Calculated properties

formula, space group, system, functional, remark, calculated bandgap [eV], observed
cesium tin bromide (CsSnBr3), "P4/mbm, no. 127", -, DD-r2SCANH, -, 1.4, -
In2Te5, C2/m, "sheet, 4 layers", HISS, -, 1.5, -
MgAg2GeSe4(100) surface, "I-4, no. 82", d_slab = 14.8 Å, hybrid DFT (HSE06), -, 1.7, -
CaPtAl(100) surface, "P4/nmm, no. 129", d_slab = 4.2 Å, DFT (PBEsol), -, 0.0, -
Ni5AuInCo, "Immm, no. 71", -, hybrid DFT (HSE06), -, 0.0, -
MnHfF6, R-3, -, HISS, -, 6.9, -
galaxite (manganese aluminate), -, -, DFT (PBEsol), not the ground state, 1.6, -
Sc5CN4, "I4/m, no. 87", -, HISS, -, 0.0, -
La2AsTe(11-20) surface, "R-3m, no. 166", d_slab = 11.0 Å, HSE12, -, 0.0, -
monoclinic dysprosium niobate, -, -, hybrid DFT (HSE06), -, 5.0, "band gap = 4.9 eV (monoclinic fergusonite, powder, 300 K, diffuse reflectance)"
Al2Se5, "C2/m, no. 12", "2D sheet, thickness 1 layer", N12-SX, -, 2.4, -
VMo4, "R-3m, no. 166", -, DFT (r2SCAN), -, 0.0, -
LaAu2ZnGa(100) surface, "I-4m2, no. 119", d_slab = 8.6 Å, DFT (PBEsol), -, 0.0, -
Co5Al6, "Immm, no. 71", -, DFT (r2SCAN), -, 0.0, -
WRh2Cu(100) surface, "I4/mmm, no. 139", d_slab = 5.8 Å, hybrid DFT (HSE06), -, 0.0, -
ScPt2In(110) surface, "P4/mmm, no. 123", d_slab = 17.0 Å, r2SCAN+SOC, -, 0.0, -